DFT results

With GLLB-SC, we obtain for InAl5As4P2 (P3m1, No. 156) (external pressure of 2 GPa) a theoretical smallest direct gap of 2.961 eV.

With RPA@PBEsol, we obtain for MnNi2Al (P4/mmm, No. 123) (remark: doubtful: it includes the strain energy of another functional's geometry) an energy of formation of -0.39 eV/atom. As measured, MnNi2Al (alloy, Pm-3m) has a formation enthalpy of -128 kJ/mol (high-temperature direct reaction calorimetry).

With GGA-PBEsol, we obtain for Cd3BeTe4 (R3m, No. 160) a volume of 31.2 Å³/atom.

With GGA-PBEsol, we obtain for TiAgGa (P63/mmc, No. 194) (+1% isotropic strain within the (0001) plane) a volume of 16.1 Å³/atom.

With HSE06, we obtain for RbLiMoO4 (P31c, No. 159) an energy of formation of -2.20 eV/atom.

With r2SCAN+D3(BJ), we obtain for WMo3S4Se2Te2 (P3m1, No. 156) (P3m1-ordered, unlike-pair fraction 8%) a density of 6.943 g/cm³, a mean distance to the nearest neighbour of 2.501 Å, a lattice constant a of 3.284 Å and a lattice constant c of 51.88 Å.

With PET-OMat-S (machine-learned potential), we obtain for Sr2Cr3O3S2 (Pbam, No. 55) a lowest optical phonon at the zone centre (negative if imaginary) of 57.05 cm⁻¹.

With GGA-PBEsol, we obtain for SnGaCl5 (Immm) a mean electron mass of 0.37 m_e.

Calculations on TaMo3Se6Te2 (P-6m2, No. 187) with LDA yield a density of states within about 0.4 eV of the Fermi level of 0.269 states/eV per atom.

Calculations on CaLa2RhO6 (R-3) (-0.75% biaxial strain in the (0001) plane) with GGA-PBEsol yield a volume of 13.2 Å³/atom.

Calculations on OsIn3 (P42/mnm, No. 136) with HSE06 (remark: without LO-TO splitting) yield a top optical phonon of 234 cm-1.

Calculations on NiCo3Ge3Si (R3, No. 146) (-2.4% biaxial strain in (10-10), no Poisson relaxation) with HSE12s yield a theoretical band gap of 0.00 eV.

Calculations on NbAlW2Ru4Co8 (I4mm, No. 107) with SevenNet-l3i5 (machine-learned potential) yield an elastic constant C44 of 107.0 GPa, a Poisson's ratio (Hill average) of 0.382, a longitudinal speed of sound in a polycrystal of 5.325 km/s, a transverse speed of sound in a polycrystal of 2.330 km/s and an elastic Debye temperature of 335.8 K.

Calculations on TiRu4Al3 (Cmcm, No. 63) with MACE-MPA-0 (machine-learned potential) yield an energy of formation of -0.71 eV/atom.

With HSE06+BSE, we obtain for thortveitite-type Sc2Si2O7 a binding energy of the lowest direct exciton of 1.341 eV, an energy of the lowest bright exciton of 5.632 eV and a refractive index at 589 nm with excitons of 1.859. Experimentally, it has a refractive index of 1.793 (thortveitite, single crystal, at 589 nm, middle principal value).

Calculations on Co7Ag (P-6m2, No. 187) (+2.4% strain along the [11-20] axis, no transverse cell relaxation) with GGA-PBEsol yield a density of states within about 0.2 eV of the Fermi level of 0.751 states/eV per atom, a spin polarisation near the Fermi level of -59.32 %, a largest spin moment on one atom of 1.670 μB and a uniaxial stress, positive in tension of 6.867 GPa.